Computed values

With HSE06 hybrid DFT, we obtain for tetragonal Mg₂ZnPN [P4/mmm] a calculated band gap of 1.0 eV.
With r2SCAN meta-GGA, we obtain for MgGa2 [I41/amd] a density of 5.01 g/cm³, an energy above competing phases of 84 meV/atom, a cohesive energy of 2.53 eV/atom and a states at Fermi level of 0.36 per eV per atom.
Calculations on D022 VAl3 [I4/mmm] with r2SCAN meta-GGA yield a formation energy of -0.3 eV per atom. Measurements on it find a formation enthalpy of -111 kJ/mol, or -0.288 eV per atom (at 298 K, by calorimetry).
Calculations on NdZn [Pm-3m] with PBEsol, fully quasi-harmonic yield a mean linear thermal expansion at 300 K in the full quasi-harmonic approximation by PBEsol of 14.2 10⁻⁶/K.
Calculations on tetragonal Ca₄Pt₃ [P4/mmm] with DFT (PBEsol) yield a formation energy of -0.8 eV per atom.
Calculations on hexagonal NF₃ [P6₃mc] (scheme: MBD, parts: molecules) with PBE+MBD yield a volume in PBE+MBD of 17.03 Å³ per atom and a lattice energy in PBE+MBD of 12.5 kJ/mol.
With linear response in PBEsol, we obtain for orthorhombic Ti₂Al₃ [Fdd2] an electron-phonon coupling λ of 0.24.
With r2SCAN+rVV10, we obtain for tetragonal KBr₂Cl [P4/mmm] (gap: HSE06, wavelength: 589, thickness: 500) a calculated Kane energy of the transition across the least direct gap of 0.01 eV.
Calculations on tetragonal BaCa₂Ti₂H₁₄ [I4/mmm] with HSE06 hybrid DFT yield a calculated least direct gap of 3.30 eV.
Calculations on monoclinic Y₅Ru₂ [C2/c] with r2SCAN meta-GGA yield a volume of 26 Å³ per atom.
With r2SCAN+rVV10, we obtain for orthorhombic Rb₃NbS₄ [Pnma] a density of 3.15 g/cm³, an energy above competing phases of -133 meV/atom and a cohesive energy of 4.17 eV/atom.
Calculations on orthorhombic KBa₂Ge₂Cl [Cmmm] (wavelength: 633, thickness: 10) with r2SCAN, for the best-conducting or the mean polarisation yield an energy of the lowest plasmon for the best-conducting or the mean polarisation of 6.18 eV and a photon energy at which transitions between bands give an ε2 of 1 for the best-conducting or the mean polarisation of 0.33 eV.